DFT results

Compound	Symmetry	System	measured	Method	Result
monoclinic Mg2ZrO4	C2/m	-	-	PBEsol	computed energy gap 3.9 eV
tetragonal CdHg2ZnTe4	P-4m2	under biaxial strain of +2% in the (110) plane	-	PET-OMat-S (machine-learned potential)	softest optical mode frequency at q = 0 (negative if unstable) 23.54 cm-1
rhombohedral In5Al2P4As3	R3m	under biaxial strain of +1.6% in the (0001) plane	-	BLYP	computed minimum direct energy gap 0.383 eV
hexagonal RbScTe2	P6_3/mmc	-	-	r2SCAN	ΔHf -1.5 eV/atom
monoclinic BiGaO3	Cm	-	-	HISS	computed minimum direct energy gap 4.649 eV
orthorhombic ordered Hf0.5Zr1.5Ga	Fmm2	-	-	r2SCAN	ΔHf -0.5 eV/atom
tetragonal HfZrCB	P4/mmm	-	-	r2SCAN	electronic DOS in a window of about ±0.2 eV centered on the Fermi energy 0.347 states/eV per atom; mean Fermi speed 7.031 10⁵ m/s; G_Hill 131.3 GPa; VRH Young's modulus 323.8 GPa; elastic constant C11 364.1 GPa; elastic constant C12 149.6 GPa
BiSBr	P21/m	+1.6% biaxial strain in the (100) plane	unstrained BiSBr (Pnma): volume = 26.00 Å³/atom (diffraction)	LDA	volume 28 A^3/atom
rhombohedral KLiTlSb	R3m	-	-	PBEsol	ΔHf -0.4 eV/atom
Ru2Rh	I4/mmm	-	-	HSE06	electronic DOS in a window of about ±0.2 eV centered on the Fermi energy 0.690 states/eV per atom; mean Fermi speed 7.194 10⁵ m/s
trigonal TiNb3C2	P3m1	-	-	mBEEF	ΔHf -0.6 eV/atom
trigonal SrFe2Sb2	P-3m1	-	-	PET-OMat-S (machine-learned potential)	softest optical mode frequency at q = 0 (negative if unstable) 53.12 cm-1
rhombohedral Ga4BP4Sb	R3m	9 GPa	-	PBEsol	electronic DOS in a window of about ±0.2 eV centered on the Fermi energy 0.122 states/eV per atom
tetragonal HfAu2	I4/mmm	-	-	PBEsol	volume 18 A^3/atom
cubic Cs2KCuF6	Fm-3m	under biaxial strain of -0.8% in the (111) plane	-	HSE06	volume 18 A^3/atom
orthorhombic HfTe	Pnma	-	-	PBEsol+SOC	electronic DOS in a window of about ±0.4 eV centered on the Fermi energy 0.399 states/eV per atom